Simulation summary

- zinc-blende GaSb (F-43m), on the r2SCAN+rVV10 structure: r²SCANh computed band gap 0.9 eV [experimental value: band gap 0.72 eV (sphalerite, at Γ)]
- Heusler Ni2VGa: RPBE volume 13 Å³/atom [experimental value: volume 12.23 Å³/atom (diffraction)]
- rock salt ytterbium arsenide: r²SCAN+D4 formation energy -1.4 eV/atom [experimental value: formation enthalpy -61.8 kcal/mol (NaCl structure)]
- PbBrF (P4/nmm): B3LYP (remark: it relaxed far from the starting structure) computed least direct gap 4.70 eV
- Cr5Si3 (I4/mcm): DFT (LDA) magnetic moment 0.0 μB/atom
- BaTi4O9 (Pmmn): DFT (r2SCAN) (remark: of the electrons alone, at long wavelengths) refractive index 2.28, birefringence 0.0698 [experimental value: refractive index 2.38 (orthorhombic, at 589 nm, least principal value)]
- helvine (Be3Mn4Si3O12S): r²SCANh isotropic shear modulus 47.9 GPa, isotropic Young's modulus 127 GPa, isotropic Poisson's ratio 0.330, elastic constant C11 176 GPa, elastic constant C12 99.7 GPa, elastic constant C13 99.7 GPa
- rhombohedral dicalcium nitride (#166): DFT (r2SCAN) volume 24 Å³/atom [experimental value: volume 24.02 Å³/atom (298 K, diffraction)]
- magnesium aluminate spinel (#227): DFT (r2SCAN) static dielectric constant 8 [experimental value: static permittivity 8.4 (spinel)]
- orthoferrite SmFeO3 (#62): revPBE+D3 (remark: 4f moments left out) spin moment of Fe 3.56 μB [experimental value: ordered moment 3.692 μB (single crystal, for Fe, single-crystal neutron diffraction at 300 K)]
- trigonal cesium nitrate (#144): hybrid DFT (HSE06) volume 19 Å³/atom [experimental value: volume 17.70 Å³/atom (diffraction)]
- tetragonal Cd12Ge17B8O58 (#81): RPBE lattice constant a 15.331 Å, lattice constant c 4.824 Å [experimental value: a = 14.928, c = 4.697 Å (293 K, diffraction)]
- FeAl (Pm-3m): RPBE isotropic shear modulus 93.8 GPa, isotropic Young's modulus 228 GPa, isotropic Poisson's ratio 0.214 [experimental value: Young's modulus 250 GPa (B2, polycrystal, typical value for 40-49 at.% Al)]
- orthorhombic cesium gadolinium mercury selenide (CsGdHgSe3) (#63): vdW-DF2 lattice constant a 4.471 Å, lattice constant b 16.397 Å, lattice constant c 11.573 Å [experimental value: a = 4.276, b = 15.877, c = 11.114 Å (153 K, diffraction, on the paper's own axes)]
- stibnite Sb2S3 (Pnma): HSE06+D3 lattice constant a 11.036 Å, lattice constant b 3.795 Å, lattice constant c 10.968 Å [experimental value: a = 11.314, b = 3.837, c = 11.234 Å (X-ray diffraction, on the paper's own axes)]
- LuIr2 (Fd-3m): revPBE+D3 lattice constant a 7.422 Å [experimental value: a = 7.443 Å (C15)]
- Bi2I4O13 (P212121): optB88-vdW formation energy -0.7 eV/atom
- kagome Fe3Sn2 (#166): r²SCAN+rVV10 volume 16 Å³/atom
- monoclinic LaVI5O16 (#14), on the r2SCAN structure: r²SCANh computed band gap 2.9 eV
- nickel: OFR2 magnetic moment 0.7 μB/atom [experimental value: saturation moment per atom 0.604 μB (extrapolated to 0 K)]
- scheelite-type strontium molybdate, on the r2SCAN structure: r²SCAN with spin-orbit coupling computed least direct gap 4.16 eV
- tetradymite-type Sb2Te2Se: OFR2 lattice constant a 4.183 Å, lattice constant c 30.221 Å [experimental value: a = 4.188, c = 29.937 Å (tetradymite type)]
- monoclinic KYbSiS4 (#4): HSEsol lattice constant a 6.297 Å, lattice constant b 6.508 Å, lattice constant c 8.510 Å, cell angle β 107.37 degrees [experimental value: a = 6.316, b = 6.557, c = 8.571 Å (single crystal, 298 K, single-crystal X-ray diffraction, on the paper's own axes)]
- hexagonal lutetium germanide (Lu5Ge3) (#193): vdW-DF3-opt2 formation energy -0.8 eV/atom [experimental value: formation enthalpy -745 kJ/mol, or -0.965 eV per atom (give or take 0.023, at 298 K)]